DFT results

crystal & space group & system & theory & result & expt. \\
\hline
LiLaS2 & P2/m & no spin & r2SCAN+rVV10 & theoretical smallest direct gap 2.93 eV & - \\
Tl3OBr & P63/mmc & - & DFT-HSE06 & theoretical smallest direct gap 1.84 eV; theoretical SOC-corrected band gap 1.64 eV & - \\
In2S2Br & C2/m & - & DFT-HSE06 & theoretical smallest direct gap 2.31 eV & - \\
orthorhombic AlLiMg2O4 & Cmmm, No. 65 & - & DFT-HSE06 & theoretical smallest direct gap 7.32 eV & - \\
CaWAs2 & P63/mmc & - & DFT-HSE06 & theoretical smallest direct gap 1.03 eV & - \\
orthorhombic AlSbSeZn & Pmn21, No. 31 & - & DFT-HSE06 & theoretical smallest direct gap 1.64 eV & - \\
monoclinic Ag2Cd5In4Se12 & P21, No. 4 & - & DFT-HSE06 & theoretical smallest direct gap 1.54 eV & - \\
rhombohedral strontium carbonate (SrCO3) & R3m, No. 160 & - & DFT-HSE06 & theoretical smallest direct gap 6.68 eV & - \\
cubic Cl6Cs2InLi & Fm-3m, No. 225 & - & DFT-HSE06 & theoretical smallest direct gap 4.33 eV & - \\
orthorhombic BiCs3O4 & Pnma, No. 62 & - & DFT-HSE06 & theoretical smallest direct gap 3.63 eV & - \\
orthorhombic BaCu3InS4 & Ama2, No. 40 & - & DFT-HSE06 & theoretical smallest direct gap 2.01 eV; crystal density 4.93 g/cm³; energy relative to the most stable decomposition products 2 meV atom⁻¹ & band gap = 2.02 eV (UV-vis diffuse reflectance) \\
tetragonal zinc(II) chloride (ZnCl2) & I-42d, No. 122 & - & DFT-HSE06 & theoretical smallest direct gap 5.59 eV & - \\
BaNi(O2)2 & Immm & - & r2SCAN+U+rVV10 & theoretical smallest direct gap 2.26 eV & - \\
tetragonal CuGeInSe4 & I-4, No. 82 & - & DFT-r2SCAN & theoretical smallest direct gap 0.93 eV & - \\
orthorhombic CsF4KSn & Pnma, No. 62 & - & DFT-HSE06 & theoretical smallest direct gap 2.50 eV & - \\
orthorhombic BiRbSr & Pnma, No. 62 & - & DFT-HSE06 & theoretical smallest direct gap 1.29 eV & - \\
trigonal NaO6TeV & P3, No. 143 & - & DFT-HSE06 & theoretical smallest direct gap 3.26 eV & - \\
rhombohedral Ba2LaO6Sb & R-3, No. 148 & - & DFT-r2SCAN & theoretical smallest direct gap 4.91 eV & - \\
orthorhombic AgAuSe & Fmmm, No. 69 & - & DFT-HSE06 & theoretical smallest direct gap 1.91 eV; crystal density 5.16 g/cm³ & - \\
trigonal Al4O9Sb2 & P321, No. 150 & - & DFT-HSE06 & theoretical smallest direct gap 4.96 eV; theoretical SOC-corrected band gap 4.22 eV & - \\
monoclinic BFO2Pb & P21, No. 4 & - & DFT-r2SCAN & theoretical smallest direct gap 4.58 eV & - \\
hexagonal Al3ClNa4O12Si3 & P63, No. 173 & - & DFT-HSE06 & theoretical smallest direct gap 6.24 eV & - \\
monoclinic Mg3N3OTa & Cm, No. 8 & - & DFT-HSE06 & theoretical smallest direct gap 2.07 eV; theoretical SOC-corrected band gap 1.96 eV & - \\
tetragonal cuprous aluminum tetrabromide (CuAlBr4) & P-42c, No. 112 & - & HSE06+D3 & theoretical smallest direct gap 4.17 eV; crystal density 4.12 g/cm³; energy relative to the most stable decomposition products -13 meV atom⁻¹ & optical gap = 4.39 eV (powder, diffuse reflectance onset) \\